Calculated properties

Q: What does r2SCAN give for Si4Ge3C [P-43m] (+3% biaxial strain in the (001) plane, other dimensions held)?
A: The avg. NN distance rNN is 2.197 Å, the minimum distance from C to its nearest neighbors is 2.070 Å and the first-shell C bond distance (max.) is 2.070 Å.

Q: What does SevenNet-0 (machine-learned potential) give for Sc2Ga2SiO8 [C2/m]?
A: The E_f is -2.68 eV per atom.

Task: estimate the PBE result for AgLaOS [No. 156].
Answer: V/N 22.4 Å3/atom
In the lab, AgLaOS (P4/nmm) shows a volume of 18.53 Å³/atom (diffraction).

Q: What does BLYP give for Mo2GeSi3 [Amm2]?
A: The V/N is 14.9 Å3/atom.

Task: estimate the PBE0 result for O6Sr2TiZr [No. 99].
Answer: calculated smallest direct gap 4.570 eV

Task: estimate the LDA result for ordered Si0.5Ge0.5 [No. 194].
Answer: V/N 17.5 Å3/atom

Task: estimate the MACE-MPA-0+D3(BJ) (machine-learned potential) result for trigonal Se [No. 154] (+2% uniaxial strain along [0001]) (remark: doubtful: it relaxed to a cell whose proportions differ from the given one's by over 8%).
Answer: V/N 28.7 Å3/atom
Experiment gives unstrained Se (P3221) a volume of 27.10 Å³/atom (diffraction).

Q: What does r2SCAN give for Ag2AuCu2In7 [No. 3] (-3% biaxial strain in the (001) plane, other dimensions held) (remark: doubtful)?
A: The strain-induced change in total energy is 21.57 meV atom⁻¹.

Task: estimate the PBEsol result for Be3InPSb2 [No. 187] (on the lattice of Be3InPAs2).
Answer: calculated bandgap 0.00 eV

Q: What does PBE+D3(BJ) give for inverse perovskite Ba3PbO [Pm-3m] (-2.4% biaxial strain in the (001) plane)?
A: The V/N is 31.5 Å3/atom.
Measurements on unstrained Ba3PbO (Pm-3m) find a volume of 32.54 Å³/atom (diffraction).

Q: What does PBEsol give for NbO4Ti [No. 65]?
A: The near-Fermi-level density of states (DOS, window half-width ≈ 0.2 eV) is 0.562 states/eV per atom.

Q: What does PBE give for tetragonal AgInSe2?
A: The modulus of rigidity (Hill average) is 13.97 GPa, the isotropic Young's modulus in the Voigt–Reuss–Hill (VRH) scheme is 37.96 GPa, the elastic tensor component C11 is 55.95 GPa, the elastic tensor component C12 is 39.13 GPa, the elastic tensor component C13 is 39.27 GPa and the elastic tensor component C33 is 54.91 GPa.